{"compound": "A7 Sb", "system": "-0.5% biaxial strain in the (0001) plane", "method": "PBE", "volume [Å³ per atom]": 32.4, "measured": "unstrained Sb (R-3m): volume 30.21 Å³/atom (299 K, diffraction)"}
{"compound": "Nb2V2CN3", "space_group": "Imm2", "system": "-3% uniaxial strain along [001]", "method": "r2SCAN", "volume [Å³ per atom]": 9.7}